| crystal | symmetry | system | experiment | functional | theoretical band gap [eV] |
|---|---|---|---|---|---|
| RbAuBr4 | P21/c | - | - | HSE06 hybrid DFT | 2.45 |
| NaLi2GaP2 | I-42d | - | - | DD-r2SCANH with spin-orbit coupling | 2.52 |
| Tl3SnCl5 | C2/m | - | - | HSE06 hybrid DFT | 2.95 |
| TlTaBr6 | I-4 | - | - | HSE06 hybrid DFT | 2.85 |
| triclinic iron titanium oxide (Fe7Ti9O24) | No. 1 | - | - | r2SCAN+U+rVV10 | 0.87 |
| rhombohedral Rb3TeBr | No. 161 | - | - | r2SCAN+rVV10 | 1.99 |
| trigonal zirconium iridium bismuth antimonide (Zr3Ir3BiSb2) | No. 156 | - | - | HSE06 hybrid DFT | 1.79 |
| VCl3 | R-3 | - | VCl3 (R-3): band gap 2.08 eV (film, 1 layer, 4.3 K, scanning tunnelling spectroscopy) | HSE06 hybrid DFT | 2.58 |
| orthorhombic Na2GeO3 | No. 36 | start: r²SCAN | - | GW (G0W0 from r2SCAN) | 6.33 |
| tetragonal ordered In0.2Al0.8P | No. 82 | - | - | r2SCANh | 2.47 |
| Au2O3 | Fdd2 | - | - | HSE06 hybrid DFT | 2.54 |
| cubic ordered CsIn0.5Al0.5H3 | No. 225 | - | - | HSE06 hybrid DFT | 1.11 |
| monoclinic potassium manganese vanadium oxide (K2MnV4O12) | No. 14 | - | - | r2SCAN+U | 1.64 |
| rhombohedral titanium selenide (Ti2Se) | No. 160 | - | - | HSE06 hybrid DFT | 0.00 |
| CsBiF6 | R-3 | - | - | PBE0 | 6.48 |
| orthorhombic sodium platinum sulfide (Na2PtS2) | No. 36 | - | - | r2SCANh | 2.11 |
| tetragonal K9Mn2As2F7 | No. 139 | - | - | r2SCAN meta-GGA | 0.00 |
| hexagonal intermetallic Hf9Nb3Re2 | No. 194 | - | - | r2SCAN meta-GGA | 0.00 |
| orthorhombic PbCO3 | No. 59 | - | PbCO3 (Pnma): band gap 4.4 eV | r2SCAN+rVV10 | 3.77 |
| tetragonal cesium silver oxide (CsAgO) | No. 139 | - | - | HSE06 hybrid DFT | 2.74 |
| rhombohedral MgSn(CO3)2 | No. 148 | - | - | r2SCAN meta-GGA | 4.09 |
| orthorhombic calcium chromium nitride (Ca3CrN3) | No. 63 | - | - | HSE06 hybrid DFT | 1.64 |
| tetragonal rubidium ruthenium phosphide (RbRuP) | No. 129 | - | - | rev-vdW-DF2 | 0.00 |
| CaYbO2 | R-3m | - | - | PBE0 | 2.07 |